PBE0@PBE run on spinel Sn3N4 (space group Fd-3m) finished: calculated smallest direct gap = 2.206 eV [lab value: band gap = 1.6 eV (γ, spinel, direct, approximate)]
rev-vdW-DF2 run on Janus SnSSe finished: calculated smallest direct gap = 1.084 eV
PBEsol run on Tl3VSe4 (space group I-43m), -3% biaxial strain in the (001) plane finished: calculated smallest direct gap = 1.389 eV
SCAN run on 2H-SiC finished: calculated smallest direct gap = 4.465 eV [lab value: SiC (3C, F-43m): smallest direct gap = 6.0 eV (298 K)]
HSEsol run on CaPbTi2O5Te (space group Amm2) finished: calculated smallest direct gap = 0.589 eV
AM05 run on Ga4P2AsSb (space group P-42m) finished: calculated smallest direct gap = 0.291 eV
HSE06 run on Mo₂Se₃Te, two-dimensional structure finished: calculated smallest direct gap = 1.829 eV
PBE0 run on TiRuLa₂O₆ (space group Fm-3m) finished: calculated smallest direct gap = 2.827 eV
B3PW91 run on SnSi3CGe3 (space group Cm), +3% biaxial strain in the (001) plane finished: calculated smallest direct gap = 0.954 eV
HSE06@PBE run on AgSrOF (space group P4/nmm), under 4 GPa pressure finished: calculated smallest direct gap = 1.664 eV
r2SCAN run on Ba2Bi2O5 (space group P21/c), -1.2% biaxial strain in the (001) plane finished: calculated smallest direct gap = 2.435 eV
WC run on TiBa₂O₄ (space group I4/mmm) finished: calculated smallest direct gap = 1.951 eV
GW (G0W0@PBE) run on ZnO (space group P6₃/mmc) finished: calculated smallest direct gap = 1.898 eV [lab value: ZnO (P63mc): band gap = 3.2 eV (300 K)]
HSE06@PBE run on CuPt-type AlInP₂, +0.75% strain applied along the [11-20] axis finished: calculated smallest direct gap = 2.121 eV [lab value: Al0.5In0.5P (alloy, F-43m): smallest direct gap = 2.61 eV (film, 6e+17 carriers per cm³, p-type cladding layer in laser structure, photoreflectance)]
PBE+D4 run on Cd₂HgTe₃ (space group P3m1), keeping the HgZn₂Te₃ lattice finished: calculated smallest direct gap = 0.434 eV
PBEsol+D3(BJ) run on H₂SeO₃ (space group P1) finished: calculated smallest direct gap = 4.590 eV
HSE06@PBE run on Sr2BiTaO6 (space group I4/m) finished: calculated smallest direct gap = 3.779 eV
HSE06@PBE run on GaK₃O₃ (space group C2/m) finished: calculated smallest direct gap = 4.440 eV
HSE06@PBE run on CaMg2Sb2 (space group P-3m1), -0.75% biaxial strain in the (0001) plane finished: calculated smallest direct gap = 2.158 eV
r2SCAN run on Pt₂Ti₂SiGe (space group P-4m2), -1.2% strain applied along the [100] axis finished: calculated smallest direct gap = 1.017 eV
GW (G0W0@PBE) run on layered hexagonal AlN (space group P63/mmc) finished: calculated smallest direct gap = 4.741 eV [lab value: AlN (F-43m): smallest direct gap = 5.93 eV (film, spectroscopic ellipsometry)]
optB88-vdW run on Pb5SSe2Te2 (space group R3m), +2.4% biaxial strain in the (0001) plane, other dimensions held finished: calculated smallest direct gap = 0.785 eV
PBE0@PBE run on Ge₂Y₂Te₅ (space group P-3m1), -1.5% strain applied along the [1-100] axis finished: calculated smallest direct gap = 1.873 eV
HSE06@PBE run on Zn₂SSe (space group P-4m2), ε_biax = +0.75% in the (110) plane finished: calculated smallest direct gap = 2.440 eV
HSE06@PBE run on Ba2OI2 (space group Cmmm), +1% uniaxial strain along [010] finished: calculated smallest direct gap = 3.579 eV
PBE0+D4 run on AgNa₄F₃Br₂ (space group Immm), +2% strain applied along the [010] axis finished: calculated smallest direct gap = 3.688 eV
HSE06 run on ScGe₂SbSe₅ (space group P3m1) finished: calculated smallest direct gap = 0.984 eV
HSE06@PBE run on MgCdCl₄, two-dimensional structure finished: calculated smallest direct gap = 5.500 eV
r2SCAN run on AlIn₂PSb₂ (space group I-4m2), keeping the In₂AlAsSb₂ lattice finished: calculated smallest direct gap = 0.503 eV
GW (G0W0@LDA) run on TiO2 (space group P42/nmc), on the lattice of HfO2 finished: calculated smallest direct gap = 3.289 eV [lab value: unstrained TiO2 (anatase, I41/amd): smallest direct gap = 3.5 eV]
LDA run on Cd3Zn3STe5 (space group Cm), -1.5% biaxial strain in the (001) plane, other dimensions held finished: calculated smallest direct gap = 0.719 eV
HSE06@PBE run on W₄S₄Se₃Te (space group Pm) finished: calculated smallest direct gap = 1.649 eV